GeF2 (germanium difluoride) (P2_12_12_1), -0.5% biaxial strain in the (100) plane
functional: HSE06@PBE
calculated minimum vertical band gap: 5.598 eV

CuMgSe2 (R3m), +2% uniaxial strain along [0001], other dimensions held
functional: PBEsol
⟨d_NN⟩: 2.435 Å
shortest Cu–neighbor distance in the first coordination shell: 2.402 Å
maximum distance from Cu to its first-shell neighbors: 2.407 Å

Co2ZrTi2 (I4/mmm)
functional: r²SCAN
N(E_F): 1.080 states/eV per atom

antifluorite lithium telluride (Fm-3m)
functional: RPBE+D3
lowest ω_opt(Γ) (< 0 if imaginary): 254.4 1/cm
direction-averaged optical dielectric constant: 4.969
direction-averaged n(0): 2.229
refractive index difference n_e − n_o: 0.000

W3NbS8 (P-6m2), +3% biaxial strain in the (0001) plane, other dimensions held
functional: PBE+D3(BJ)
remark: doubtful
electronic density of states near the Fermi level (within about 0.4 eV): 0.191 states/eV per atom

NiAg2 (Immm)
functional: PBEsol
calculated density: 10.47 g cm⁻³
⟨d_NN⟩: 2.688 Å
a: 2.769 Å
unit-cell edge length b: 3.730 Å
length of lattice vector c: 8.423 Å
mean bond length between the Ag site and its 12 nearest neighbours: 2.744 Å

ordered In0.4Ga0.4Al0.2P (R3m), -1.2% biaxial strain in the (0001) plane
functional: r²SCAN
conduction-band effective mass: 0.14 m_0

Ba2HgB2O6 (R-3m)
functional: PBEsol
formation energy from the elements: -2.32 eV atom⁻¹

Ga2AlP2As (P3m1), -1.2% biaxial strain in the (0001) plane
functional: PBE
volume per atom: 21.3 Å³ per atom

PbTiO2S (Amm2), at 12 GPa
functional: optB86b-vdW
volume per atom: 14.3 Å³ per atom

Mg2CdPb (F-43m)
functional: revPBE
formation energy from the elements: 0.03 eV atom⁻¹

Al3V2As3 (R32), on the lattice of In3V2As3
functional: PBEsol
total magnetic moment per atom: 0.53 μB/atom

RuIr2NbO8 (Cmm2), +0.8% uniaxial strain along [001]
functional: vdW-DF-cx
electronic density of states near the Fermi level (within about 0.4 eV): 0.440 states/eV per atom
largest single-site spin moment (m_max): 0.000 μ_B

vacancy-ordered double perovskite cesium tin(IV) chloride, -1% biaxial strain in the (001) plane
functional: PET-OMAD-S+D3(BJ) (machine-learned potential)
remark: without LO-TO splitting
maximum zone-center phonon frequency (no LO-TO splitting): 302 1/cm
measured: unstrained Cs2SnCl6 (vacancy-ordered double perovskite, Fm-3m): highest zone-centre phonon 308 cm⁻¹ (powder, Raman spectroscopy)

MoB4 (molybdenum tetraboride) (Immm)
functional: PBE
electronic density of states near the Fermi level (within about 0.2 eV): 0.084 states/eV per atom

hcp nickel (P6_3/mmc)
functional: PW91
volume per atom: 10.9 Å³ per atom
measured: Ni (Fm-3m): volume 10.94 Å³/atom (293 K, diffraction)

W5Mo2 (Fmmm)
functional: vdW-DF2
electronic density of states near the Fermi level (within about 0.2 eV): 0.556 states/eV per atom

AuCu6 (R-3m), -1% uniaxial strain along [0001]
functional: RPBE
calculated energy gap: 0.00 eV

TiTaWN3 (Pm), at 3 GPa
functional: r²SCAN
maximum distance from Ti to its first-shell neighbors: 2.204 Å
volume change: -0.847 %

B3PAsSb (P3m1)
functional: MACE-MPA-0 (machine-learned potential)
elastic tensor component C44: 56.47 GPa
isotropic Poisson ratio (VRH): 0.308
theoretical Vickers hardness (H_v, empirical model): 9.608 GPa
isotropic aggregate V_P: 6.841 km s⁻¹
isotropic aggregate V_S: 3.600 km s⁻¹
Debye temperature (elastic): 489.7 K

CaAl2HfO6 (R32)
functional: PBE
calculated density: 6.036 g cm⁻³
⟨d_NN⟩: 1.953 Å
a: 5.262 Å
length of lattice vector c: 12.69 Å
mean bond length between the Ca site and its 3 nearest neighbours: 2.247 Å

Y3TiN4 (Pm-3m)
functional: PBEsol
volume per atom: 13.0 Å³ per atom

LuF3 (lutetium trifluoride) (P-3m1), +2.4% biaxial strain in the (0001) plane
functional: PET-MAD-S 1.6 (machine-learned potential)
volume per atom: 14.4 Å³ per atom

Th2MnN3 (C2/m)
functional: HSE06
calculated energy gap: 0.00 eV

alpha-zirconium nitride bromide, +0.8% biaxial strain in the (001) plane
functional: r2SCAN+D3(BJ)
calculated energy gap: 2.14 eV

ordered In0.5Al0.5N (P-6m2)
functional: r²SCAN
a: 3.557 Å
length of lattice vector c: 4.603 Å
calculated density: 5.590 g cm⁻³
⟨d_NN⟩: 2.054 Å
shortest In–neighbor distance in the first coordination shell: 2.054 Å
maximum distance from In to its first-shell neighbors: 2.054 Å

ordered In0.5GaAl0.5O3 (Cm), +2% uniaxial strain along [001]
functional: LDA
calculated minimum vertical band gap: 1.868 eV

ordered Ge1.5Si1.5N4 (R3), on the lattice of Zr3Si3N8
functional: PBEsol
lowest ω_opt(Γ) (< 0 if imaginary): 149.3 1/cm

Pb2CaI6 (P3m1), +1.5% biaxial strain in the (0001) plane, other dimensions held
functional: HSE06@PBE
calculated minimum vertical band gap: 2.988 eV

InGaPAs (R3m), +1% biaxial strain in the (0001) plane, other dimensions held
functional: PBE
⟨d_NN⟩: 2.474 Å
shortest Ga–neighbor distance in the first coordination shell: 2.391 Å
maximum distance from Ga to its first-shell neighbors: 2.543 Å

orthorhombic barium orthosilicate (Pnma)
functional: PBEsol
formation energy from the elements: -3.08 eV atom⁻¹
measured: formation enthalpy -2272.3 kJ/mol (orthorhombic, 298 K)

ScSbSe2Te, 2D form
functional: PBE
remark: doubtful
ionization energy: 6.05 eV